When NaFeO6Cl (P312) is calculated with SCAN, the directionally averaged hole effective mass (harmonic mean) is 1.879 mₑ and the maximum local spin moment is 1.629 μB.
In experiments on Sc2Te3 (Fddd), the volume is 29.41 Å³/atom (298 K, diffraction). We ran PET-OMAD-S (machine-learned potential) on Sc2Te3 (R-3) and found that its mean atomic volume is 28.9 Å^3/atom.